{"compound": "SnBr₂I₂", "space_group": "C2/c, No. 15", "system": "at 1.5 GPa", "method": "DFT (r2SCAN)", "computed band gap [eV]": 2.22}
{"compound": "CaTiF6", "space_group": "Fm-3m", "system": "on the lattice of CaWF6", "method": "WC", "computed band gap [eV]": 4.57}
{"compound": "ZnPbSeTe", "space_group": "P2/m, No. 10", "method": "hybrid DFT (HSE06)", "computed band gap [eV]": 0.00}
{"compound": "Cu2CdSiTe4", "space_group": "Aem2", "method": "hybrid DFT (HSE06)", "computed band gap [eV]": 0.00}
{"compound": "Pb₄Cd₃S₃Se₄", "space_group": "R3m, No. 160", "system": "on the lattice of Mg3Pb4S3Se4", "method": "hybrid DFT (HSE06)", "computed band gap [eV]": 0.86}
{"compound": "AuRuF₆", "space_group": "R3̄, No. 148", "method": "DFT-PBEsol", "remark": "doubtful: the gap is so narrow that the bands may be crossed or inverted", "computed band gap [eV]": 0.14}
{"compound": "BaSnZrTiO6", "space_group": "P4mm", "system": "-2.25% biaxial strain in the (001) plane", "method": "r2SCANh", "computed band gap [eV]": 1.99}
{"compound": "Nb₂BaO₆", "space_group": "Pmma, No. 51", "system": "+2.4% biaxial strain in the (001) plane", "method": "DFT-PBEsol", "computed band gap [eV]": 1.87, "measured": "unstrained Nb2BaO6 (C2221): band gap 3.77 eV (powder, diffuse reflectance)"}
{"compound": "C₁₂H₁₂N₂Te₂", "space_group": "P1̄, No. 2", "system": "at 1.5 GPa", "method": "HSE06+D3", "computed band gap [eV]": 2.07}
{"compound": "Hf₃GeO₈", "space_group": "I4̄2m, No. 121", "system": "on the lattice of Hf3SiO8", "method": "AM05", "computed band gap [eV]": 4.66}
{"compound": "Mg3Y4Sn", "space_group": "R-3m", "method": "hybrid DFT (HSE06)", "computed band gap [eV]": 0.00}
{"compound": "PAt3", "space_group": "R-3", "system": "+1.5% biaxial strain in the (0001) plane, other dimensions held", "method": "DD-PBE0", "computed band gap [eV]": 1.79}
{"compound": "Sn₄Au₃Co", "space_group": "P3̄m1, No. 164", "method": "r2SCAN+rVV10", "computed band gap [eV]": 0.00}
{"compound": "SnGeSi₄C₄", "space_group": "Cm, No. 8", "system": "at 3 GPa", "method": "hybrid DFT (HSE06)", "computed band gap [eV]": 0.00}
{"compound": "Au₄Hf", "space_group": "I4/mmm, No. 139", "method": "DFT (r2SCAN)", "computed band gap [eV]": 0.00}
{"compound": "monoclinic BiBaO₃", "space_group": "C2/m, No. 12", "system": "-1.5% biaxial strain in the (001) plane", "method": "DFT (LDA)", "remark": "doubtful: the gap is so narrow that the bands may be crossed or inverted", "computed band gap [eV]": 0.11}
{"compound": "RhMnP", "space_group": "P6̄2m, No. 189", "method": "hybrid DFT (HSE06)", "computed band gap [eV]": 0.00}
{"compound": "Ag₃ZnCu₂La₆", "space_group": "I4mm, No. 107", "system": "on the lattice of Y6Cu2ZnAg3", "method": "DFT (r2SCAN)", "computed band gap [eV]": 0.00}
{"compound": "TiPt4Al3", "space_group": "P4/mmm", "method": "mBEEF", "computed band gap [eV]": 0.00}
{"compound": "MgCd2HgTe4", "space_group": "P3m1", "system": "P3m1 order with 10% unlike pairs", "method": "hybrid DFT (HSE06)", "computed band gap [eV]": 1.12}
{"compound": "hexagonal NbSi₂", "system": "+3% biaxial strain in the (10-10) plane, other dimensions held", "method": "DFT (r2SCAN)", "computed band gap [eV]": 0.00, "measured": "unstrained NbSi2 (P6222): band gap 0 eV (a metal, no gap)"}
{"compound": "GeSi2C3", "space_group": "P3m1", "method": "DFT (LDA)", "computed band gap [eV]": 0.00}
{"compound": "Na₂KCsTe₂", "space_group": "I4̄m2, No. 119", "method": "DD-RSH-CAM", "computed band gap [eV]": 3.36}
{"compound": "Hf₃C₂", "space_group": "P4/mbm, No. 127", "method": "hybrid DFT (HSE06)", "computed band gap [eV]": 0.00}